Simulation summary

Q: What does DFT (PBEsol) give for half-Heusler LuPtBi?
A: The lattice constant a is 6.582 Å.
In experiments on it, a = 6.586 Å (295 K, powder X-ray diffraction refinement).

Task: estimate the DFT (PBE) result for alpha-MnAs (space group P6₃/mmc).
Answer: lattice constant a 3.651 Å, lattice constant c 5.500 Å, density 6.790 g/cm³, mean distance to the nearest neighbour 2.517 Å and mean distance from As to its 6 nearest neighbours 2.517 Å
Experimentally, it has a = 3.71, c = 5.69 Å (NiAs type) and a density of 6.3 g/cm³.

Task: estimate the DFT (PBE) result for a Si atom occupying a C lattice site in Zr₃CN₂ (space group P-1) (substituted fraction x = 1/4).
Answer: lattice constant a 3.324 Å, lattice constant b 5.757 Å, lattice constant c 8.784 Å, mean distance from the doped site to its 6 nearest neighbours 2.476 Å and change in volume per atom 4.117 %

Task: estimate the PBE+D3(BJ) result for MoReS₄ (space group Pm).
Answer: lattice constant a 5.460 Å, lattice constant b 3.115 Å, lattice constant c 6.274 Å, density 6.673 g/cm³, mean distance to the nearest neighbour 2.386 Å and β of the conventional cell 106.8 °